Calculated properties

Task: estimate the Boltzmann equation in PET-MAD, on a structure that the potential relaxed and DFT didn't result for Al2TeO6 (P4_2/mnm) (temperature: 300).
Answer: direction-averaged lattice thermal conductivity at 300 K from the phonon BTE with a machine-learning interatomic potential 30.89 W/m·K, highest principal lattice thermal conductivity at 300 K from the Peierls–Boltzmann equation with a machine-learned force field 35.35 W/m·K, smallest principal value of the MLIP-based BTE lattice thermal conductivity tensor at 300 K 28.67 W/m·K, ratio of κ_L along the most conductive direction to that along the least conductive at 300 K (Boltzmann transport, ML interatomic potential) 1.23, directionally averaged lattice thermal conductivity κ_L of the isotopically pure crystal at 300 K from the phonon BTE with an ML potential 31.94 W/m·K and MLIP-BTE average phonon linewidth normalized by frequency at 300 K 0.64 %

Task: estimate the Boltzmann equation in PET-MAD, on a structure that the potential relaxed and DFT didn't result for Zn4B6O13 (I-43m) (temperature: 300, grain: 20).
Answer: direction-averaged lattice thermal conductivity at 300 K from the phonon BTE with a machine-learning interatomic potential 27.36 W/m·K, highest principal lattice thermal conductivity at 300 K from the Peierls–Boltzmann equation with a machine-learned force field 27.36 W/m·K, smallest principal value of the MLIP-based BTE lattice thermal conductivity tensor at 300 K 27.36 W/m·K, ratio of κ_L along the most conductive direction to that along the least conductive at 300 K (Boltzmann transport, ML interatomic potential) 1.00, directionally averaged lattice thermal conductivity κ_L of the isotopically pure crystal at 300 K from the phonon BTE with an ML potential 28.40 W/m·K and MLIP-BTE average phonon linewidth normalized by frequency at 300 K 0.89 %
Measurements on Zn4B6O13 (I-43m) find a thermal conductivity of 30 W/(m K) (298 K).

Q: What does Boltzmann equation in PET-MAD, on a structure that the potential relaxed and DFT didn't give for LiVRuGe (F-43m) (temperature: 300)?
A: The direction-averaged lattice thermal conductivity at 300 K from the phonon BTE with a machine-learning interatomic potential is 18.55 W/m·K, the highest principal lattice thermal conductivity at 300 K from the Peierls–Boltzmann equation with a machine-learned force field is 18.55 W/m·K, the smallest principal value of the MLIP-based BTE lattice thermal conductivity tensor at 300 K is 18.55 W/m·K, the ratio of κ_L along the most conductive direction to that along the least conductive at 300 K (Boltzmann transport, ML interatomic potential) is 1.00, the directionally averaged lattice thermal conductivity κ_L of the isotopically pure crystal at 300 K from the phonon BTE with an ML potential is 20.31 W/m·K and the MLIP-BTE average phonon linewidth normalized by frequency at 300 K is 0.50 %.

Q: What does Boltzmann equation in PET-MAD, on a structure that the potential relaxed and DFT didn't give for HfO2 (P42/mnm) (temperature: 300)?
A: The direction-averaged lattice thermal conductivity at 300 K from the phonon BTE with a machine-learning interatomic potential is 25.03 W/m·K, the highest principal lattice thermal conductivity at 300 K from the Peierls–Boltzmann equation with a machine-learned force field is 31.18 W/m·K, the smallest principal value of the MLIP-based BTE lattice thermal conductivity tensor at 300 K is 21.96 W/m·K, the ratio of κ_L along the most conductive direction to that along the least conductive at 300 K (Boltzmann transport, ML interatomic potential) is 1.42, the directionally averaged lattice thermal conductivity κ_L of the isotopically pure crystal at 300 K from the phonon BTE with an ML potential is 25.18 W/m·K and the MLIP-BTE average phonon linewidth normalized by frequency at 300 K is 1.41 %.
Experimentally, HfO2 (phase not stated) has a thermal conductivity of 1.7 W/(m K) (typical insulator ceramic).

Q: What does Boltzmann equation in PET-MAD, on a structure that the potential relaxed and DFT didn't give for Cd2SbAsP2 (P4_1) (temperature: 300)?
A: The direction-averaged lattice thermal conductivity at 300 K from the phonon BTE with a machine-learning interatomic potential is 2.72 W/m·K, the highest principal lattice thermal conductivity at 300 K from the Peierls–Boltzmann equation with a machine-learned force field is 2.77 W/m·K, the smallest principal value of the MLIP-based BTE lattice thermal conductivity tensor at 300 K is 2.61 W/m·K, the ratio of κ_L along the most conductive direction to that along the least conductive at 300 K (Boltzmann transport, ML interatomic potential) is 1.06, the directionally averaged lattice thermal conductivity κ_L of the isotopically pure crystal at 300 K from the phonon BTE with an ML potential is 2.74 W/m·K and the MLIP-BTE average phonon linewidth normalized by frequency at 300 K is 1.60 %.

Q: What does Boltzmann equation in PET-MAD, on a structure that the potential relaxed and DFT didn't give for Mg12Se2S21 (P3) (temperature: 300)?
A: The direction-averaged lattice thermal conductivity at 300 K from the phonon BTE with a machine-learning interatomic potential is 1.53 W/m·K, the highest principal lattice thermal conductivity at 300 K from the Peierls–Boltzmann equation with a machine-learned force field is 1.61 W/m·K, the smallest principal value of the MLIP-based BTE lattice thermal conductivity tensor at 300 K is 1.39 W/m·K, the ratio of κ_L along the most conductive direction to that along the least conductive at 300 K (Boltzmann transport, ML interatomic potential) is 1.16, the directionally averaged lattice thermal conductivity κ_L of the isotopically pure crystal at 300 K from the phonon BTE with an ML potential is 1.55 W/m·K and the MLIP-BTE average phonon linewidth normalized by frequency at 300 K is 2.32 %.

Task: estimate the Boltzmann equation in PET-MAD, on a structure that the potential relaxed and DFT didn't result for calcium gallate (P2_12_12_1) (temperature: 300).
Answer: direction-averaged lattice thermal conductivity at 300 K from the phonon BTE with a machine-learning interatomic potential 4.04 W/m·K, highest principal lattice thermal conductivity at 300 K from the Peierls–Boltzmann equation with a machine-learned force field 4.99 W/m·K, smallest principal value of the MLIP-based BTE lattice thermal conductivity tensor at 300 K 3.30 W/m·K, ratio of κ_L along the most conductive direction to that along the least conductive at 300 K (Boltzmann transport, ML interatomic potential) 1.51, directionally averaged lattice thermal conductivity κ_L of the isotopically pure crystal at 300 K from the phonon BTE with an ML potential 4.05 W/m·K and MLIP-BTE average phonon linewidth normalized by frequency at 300 K 2.20 %

Q: What does Boltzmann equation in PET-MAD, on a structure that the potential relaxed and DFT didn't give for CaHg2As2 (I41/amd) (temperature: 300)?
A: The direction-averaged lattice thermal conductivity at 300 K from the phonon BTE with a machine-learning interatomic potential is 1.17 W/m·K, the highest principal lattice thermal conductivity at 300 K from the Peierls–Boltzmann equation with a machine-learned force field is 1.34 W/m·K, the smallest principal value of the MLIP-based BTE lattice thermal conductivity tensor at 300 K is 0.85 W/m·K, the ratio of κ_L along the most conductive direction to that along the least conductive at 300 K (Boltzmann transport, ML interatomic potential) is 1.58, the directionally averaged lattice thermal conductivity κ_L of the isotopically pure crystal at 300 K from the phonon BTE with an ML potential is 1.18 W/m·K and the MLIP-BTE average phonon linewidth normalized by frequency at 300 K is 5.13 %.